First-principles data

We ran r2SCAN on tetragonal TaGe2 (tantalum digermanide) (I4/mmm) and found that its average volume per atom is 16.1 Å³ per atom. Measurements on TaGe2 (P6222) find a volume of 15.79 Å³/atom (diffraction). When tetragonal Ga5PtZr (P4/mmm) is calculated with HSE03, the density of electronic states g(E) within roughly 0.2 eV on either side of the Fermi level is 0.278 states/eV per atom. When CoIn (Pm-3m) (on the lattice of RhIn) is calculated with r2SCAN, the calculated VBM–CBM gap is 0.00 eV. When YWN3 (R3c) is calculated with r2SCAN, the average volume per atom is 12.2 Å³ per atom. When HfRu2Si2 (I4/mmm) is calculated with HSE06, the density of electronic states g(E) within roughly 0.2 eV on either side of the Fermi level is 0.233 states/eV per atom, the Hill shear modulus is 98.64 GPa, the E_VRH is 256.8 GPa, the elastic modulus C11 is 345.3 GPa, the elastic modulus C12 is 165.2 GPa and the elastic modulus C13 is 139.6 GPa. When MgB2SeS3 (Cm) (+2.25% biaxial strain in the (100) plane) is calculated with HSE06, the longest Mg–neighbour distance in the first coordination sphere is 2.658 Å and the perpendicular strain ε⊥ along the (100) normal is -0.766 %. We ran SevenNet-0 (machine-learned potential) on trigonal PtLiKF6 (P312) and found that its Hill shear modulus is 12.12 GPa, its E_VRH is 31.74 GPa, its elastic modulus C11 is 47.68 GPa, its elastic modulus C12 is 24.52 GPa, its elastic modulus C13 is 17.99 GPa and its elastic modulus C33 is 37.52 GPa. When tetragonal AgW2Ta2 (I4/mmm) (in the unit cell of Ta2W2Ru) is calculated with r2SCAN, the lowest zone-centre optic mode frequency (negative when imaginary) is 107.5 cm-1. When tetragonal SnGaAg2 (P4/mmm) is calculated with HSE06, the calculated VBM–CBM gap is 0.00 eV. We ran DD-r2SCANH on ZnTe (zinc telluride) (+1.6% [111] uniaxial strain, lateral dimensions fixed) and found that its calculated VBM–CBM gap is 2.37 eV. Experimentally, unstrained ZnTe (F-43m) has a band gap of 2.39 eV (2 K). We ran Stillinger-Weber (force field) on tetragonal Zn2HgCdSe4 (P-42m) and found that its elastic modulus C44 is 26.98 GPa, its ν_VRH is 0.309, its longitudinal wave velocity of the polycrystalline aggregate is 3.856 km s⁻¹, its transverse sound velocity vt of the polycrystalline aggregate is 2.026 km s⁻¹ and its Debye temperature derived from elastic moduli is 230.0 K. When tetragonal Rb (elemental rubidium) (I4/mmm) is calculated with r2SCAN (remark: doubtful), the cell parameter a is 5.788 Å. When orthorhombic Hg3MgS2Te2 (Amm2) is calculated with HSE06, the calculated VBM–CBM gap is 0.53 eV. When trigonal MoSrF6 (P312) ((11-20) biaxial strain, ε = +0.8%) is calculated with N12-SX, the largest local spin magnetic moment μ_spin is 1.719 Bohr magnetons. When Y5Si2O12 (C2/m) is calculated with PBEsol, the average volume per atom is 12.0 Å³ per atom. When cubic AuNiMg2 (Fm-3m) is calculated with revTPSS, the enthalpy of formation is -0.29 eV/atom. We ran r2SCAN on orthorhombic Al2AgMgSr (Imm2) (in the unit cell of SrMgInAl2) and found that its electron-phonon coupling parameter is 0.386 and its 300 K electron mean free path is 8.944 nm. When orthorhombic K3FrI4 (Cmmm) is calculated with r2SCAN (remark: without LO-TO splitting), the top zone-centre optical mode is 118 cm-1. When monoclinic ScZr3Y4P4 (C2/m) is calculated with MACE-MPA-0 (machine-learned potential), the average volume per atom is 20.6 Å³ per atom. When tetragonal PdNi7Si4 (I-42m) is calculated with mBEEF, the average volume per atom is 12.4 Å³ per atom. When Ca2IrB (R3m) is calculated with PBEsol, the average volume per atom is 22.1 Å³ per atom. When tetragonal HgMgS2 (I41/amd) is calculated with MS2, the calculated VBM–CBM gap is 0.00 eV. We ran PBEsol on rhombohedral SrBiSbSnO6 (R3) (remark: doubtful: the cell is unstable against strain in DFT) and found that its elastic modulus C11 is 70.98 GPa, its elastic modulus C12 is 113.6 GPa, its elastic modulus C13 is 17.56 GPa, its elastic modulus C33 is 63.96 GPa and its elastic modulus C44 is 10.30 GPa. We ran PBEsol on monoclinic GaIn2AsSb2 (Cm) and found that its density of electronic states g(E) within roughly 0.2 eV on either side of the Fermi level is 0.390 states/eV per atom, its Hill shear modulus is 25.95 GPa, its E_VRH is 68.08 GPa, its ν_VRH is 0.312, its longitudinal wave velocity of the polycrystalline aggregate is 3.644 km s⁻¹ and its transverse sound velocity vt of the polycrystalline aggregate is 1.906 km s⁻¹. When tetragonal RbKCs2Se2 (P-4m2) is calculated with HSE06, the average volume per atom is 46.1 Å³ per atom. We ran r2SCAN+D4 on rhombohedral Cd3Zn2S3Se2 (R3m) and found that its electron band mass is 0.14 m0. We ran LDA on cubic ZnPtAgMg (F-43m) and found that its density of electronic states g(E) within roughly 0.2 eV on either side of the Fermi level is 0.304 states/eV per atom and its Fermi-surface average of vF is 10.81 10⁵ m/s. When orthorhombic RuYO3 (Pnma) ((010) biaxial strain, ε = +0.8%) is calculated with HSE06, the average volume per atom is 11.5 Å³ per atom. When Sc2InAlN4 (P3m1) (at 4 GPa) is calculated with PBEsol (remark: doubtful: the cell's symmetry or starting geometry may have kept it from a lower structure), the average volume per atom is 13.1 Å³ per atom. When orthorhombic Na3AsS4 (sodium tetrathioarsenate) (Pmn21) is calculated with HSE06, the calculated direct gap Eg,dir is 3.460 eV. We ran r2SCAN+D3(BJ) on Zr4S5Se3 (Pm) and found that its calculated VBM–CBM gap is 0.91 eV. When monoclinic Li3TaO4 (trilithium tantalate) (C2/m) ((001) biaxial strain, ε = +2%) is calculated with r2SCAN, the average ε∞ is 3.681 and the static refractive index n(0) averaged over directions is 1.919.